Calculated properties

crystal & symmetry & case & experimental value & functional & remark & top zone-centre optical mode [cm⁻¹] \\
\hline
WPCl & - & free-standing 2D crystal, +1% in-plane biaxial strain & - & DFT (PBE) & without LO-TO splitting & 375 \\
W3CP2 & R32 & - & - & DFT (PBE) & without LO-TO splitting & 479 \\
full-Heusler AlFe$_2$Ta & - & - & - & DFT (PBEsol) & without LO-TO splitting & 346 \\
PbI$_2$ (plumbous iodide) & - & free-standing 2D crystal & - & PET-OMat-S (machine-learned potential) & without LO-TO splitting & 115 \\
CdZnO2 & P3m1 & +1.2% biaxial strain in the (0001) plane & - & PET-OMAD-S (machine-learned potential) & without LO-TO splitting & 518 \\
MoP & P-6m2 & at 2.5 GPa & MoP (P-6m2) at ambient pressure: highest zone-centre phonon = 409 cm⁻¹ (single crystal, Raman at room temperature) & DFT-LDA & without LO-TO splitting & 427 \\
Sn$_2$Ge$_7$C$_3$ & P3m1 & - & - & MACE-MPA-0 (machine-learned potential) & without LO-TO splitting & 701 \\
ordered In$_{0.25}$Ga$_{0.75}$Te & P3m1 & in the InGa$_3$Se$_4$ lattice & - & PBE+D3(BJ) & without LO-TO splitting & 325 \\
HgAgN & P$\bar{6}$m2 & - & - & DFT-LDA & without LO-TO splitting & 628 \\
SnSeO5 & Pnma & - & - & MACE-MPA-0 (machine-learned potential) & without LO-TO splitting & 877 \\
ordered Mo$_{0.5}$W$_{0.5}$Co$_2$ & P$\bar{6}$m2 & - & - & PET-OMat-S (machine-learned potential) & without LO-TO splitting & 392 \\
MgSiO3 & R3c & - & MgSiO3 (R-3): highest zone-centre phonon = 802 cm⁻¹ (powder, 293 K, Raman spectroscopy) & DFT (PBEsol) & without LO-TO splitting & 831 \\
CdMgSSe & P3m1 & uniaxial [11$\bar{2}$0] strain of +3.6% & - & DFT (PBEsol) & without LO-TO splitting & 327 \\
TlAlPAs & P3m1 & - & - & RPBE & without LO-TO splitting & 343 \\
LiCuS & P63/mmc & +3% biaxial strain in the (0001) plane & - & r2SCAN meta-GGA & without LO-TO splitting & 355 \\
LuTaO4 & P-4m2 & - & - & DFT (PBEsol) & without LO-TO splitting & 672 \\
WHfN$_2$ & P$\bar{3}$m1 & - & - & PET-OMat-S (machine-learned potential) & without LO-TO splitting & 509 \\
GaS (gallium monosulfide) & R$\bar{3}$m & uniaxial [1$\bar{1}$00] strain of -2% & GaS (3R rhombohedral R-3m): highest zone-centre phonon = 362 cm⁻¹ (film, Raman) & PET-MAD-S 1.6+D3(BJ) (machine-learned potential) & without LO-TO splitting & 367 \\
2H-copper aluminum dioxide & P6$_3$/mmc & - & CuAlO2 (rhombohedral delafossite, R-3m): highest zone-centre phonon = 767.2 cm⁻¹ (Raman spectroscopy) & DFT (PBEsol) & without LO-TO splitting & 834 \\
BaCaH4 & Pmn21 & - & - & DFT (PBEsol) & without LO-TO splitting & 1042 \\
Ge$_5$Si & Imm2 & (001) biaxial strain, ε$_∥$ = +1.5%, ε$_⊥$ = 0 & - & Tersoff (force field) & without LO-TO splitting & 413 \\
Mo$_2$W$_2$S$_5$Se$_3$ & P3m1 & - & - & GFN1-xTB (tight binding) & doubtful: it relaxed to a cell whose proportions differ from the given one's by over 8%; without LO-TO splitting & 440 \\
NiGeAs & F-43m & - & - & SevenNet-0 (machine-learned potential) & without LO-TO splitting & 169 \\
YSc2Al2N5 & I4mm & - & - & PET-MAD-S 1.6 (machine-learned potential) & without LO-TO splitting & 752 \\